First-principles data

## BaGeCl4 (P21)
vdW-DF-cx results
heat of formation: -1.9 eV per atom

## Ag1 Ge3 Rh6 Sb1 (P-6m2, no. 187)
DFT-PBE results
heat of formation: -0.4 eV per atom

## La1 Na1 Se4 Si1 (Ama2, no. 40)
r2SCAN+rVV10 results
magnetic moment: 0.0 Bohr magnetons per atom

## NdCoAl4 (Pmma), interstitial H
DFT-r2SCAN results
remark: 4f moments left out
E_bind (single H interstitial): -0.29 eV
effective volume of one added hydrogen atom: 2.3 Å3
change in total magnetization of the cell upon insertion of one H atom: 0.00 μ_B

## cubic YOF (F-43m)
r2SCAN+D4 results
average volume per atom: 13 Å³/atom
measured: YOF (R-3m): volume = 13.10 Å³/atom (diffraction)

## Mo6 S8 Sn1 (P2/m, no. 10)
DFT-r2SCAN results
heat of formation: -0.5 eV per atom

## Cl1 Cu1 Te2 (P2_1/c, no. 14)
DFT-HSE06 results
theoretical direct band gap: 1.58 eV

## aluminum-doped 4H-SiC with a doping concentration of 10^20 cm⁻³, grown at 2100 °C, an anion share of 1 and a hydrogen pressure of 10^−1 bar
VASP (PBEsol) results
remark: hydrogen from H2 or its compound with the anion, whichever gives it the lower chemical potential
log₁₀ of the valence-band hole concentration in cm⁻³: 19.40
acceptor binding energy: 0.160 eV
log10 of the solid solubility limit in atoms/cm³: 20.62
dopant chemical potential relative to saturation: -0.607 eV

## Hf1 Os1 Si1 (P-62m, no. 189)
DFT-r2SCAN results
magnetic moment: 0.0 Bohr magnetons per atom

## Fe2 Si2 Tb1 (I4/mmm, no. 139), (001) surface plane
DFT-r2SCAN results
work function Φ: 2.5 eV

## Ca12 Mg1 O13 (R-3, no. 148)
r2SCAN+rVV10 results
average volume per atom: 13 Å³/atom

## Al1 B1 C38 N2 Si38 (Pm, no. 6), scandium substitutional on silicon (Sc_{Si})
the study of a defect (r2SCAN, against HSE06's band edges, with one trapped carrier's self-interaction removed) results
defect formation energy at mid-gap under the most favorable growth conditions: 2.47 eV
E_peak of the acceptor emission: 2.19 eV
classical barrier for nonradiative carrier capture: 2.59 eV

## Ti2C (Fd-3m)
DFT-r2SCAN results
D_calc: 4.47 g/cm^3
signed distance to the hull of all other phases (positive above): 5 meV per atom
atomization energy per atom: 6.41 eV per atom
N(EF): 0.38 per eV per atom

## Bi2HgS4 (C2/m)
r2SCAN+rVV10 results
average volume per atom: 27 Å³/atom

## Au4 Na2 Y3 (I4/mmm, no. 139), (001) surface plane
r2SCAN+rVV10 results
work function Φ: 2.6 eV

## Co3 Pu1 (C2/m, no. 12)
DFT-r2SCAN results
average volume per atom: 14 Å³/atom

## CsBr2F (P4/mmm)
DFT-r2SCAN results
heat of formation: -1.5 eV per atom

## C2 N1 Ta6 (P-31m, no. 162), (0001) surface plane
DFT-r2SCAN results
work function Φ: 4.8 eV

## β-ZrNCl, (0001) surface plane
HSE06, with the vacuum from r2SCAN+rVV10 results
HSE06 ionization potential of the most stable surface: 7.15 eV
EA (HSE06): 4.43 eV

## Li1 O3 Sb1 (R-3, no. 148)
DFT-r2SCAN results
weighted surface energy of the Wulff shape: 0.49 J/m²
Wulff area fraction of the main facet family: 63 %
Wulff shape flatness: 5.5
elongation of the Wulff shape: 1
sphericity (Wulff construction): 0.60
energy of formation for a particle 5 nanometres in size: -1.754 eV per atom

## Er2Co2Pb (Cmmm)
DFT-r2SCAN results
average volume per atom: 21 Å³/atom

## S defect in Al32Ga16N48 (−1% strain)
VASP (PBEsol, Makov-Payne) results
depth of the transition level between the +1 and −1 charge states: -0.472 eV
effective Hubbard U of the defect: 1.04 eV
vertical ionization energy of the defect: 0.238 eV

## Bi incorporated in Si(001) at ε = −2% under Br exposure with Δμ(Br) = −0.42 eV
DFT-r2SCAN results
γ: 0.778 J/m²
clearing potential Δμ_clear: -1.04 eV
margin to a phase boundary: 0.60 eV
segregation energy (E_segr): -2.42 eV

## C2 Ho1 Ni1 (Amm2, no. 38)
DFT-r2SCAN results
average volume per atom: 12 Å³/atom
measured: volume = 11.90 Å³/atom (diffraction)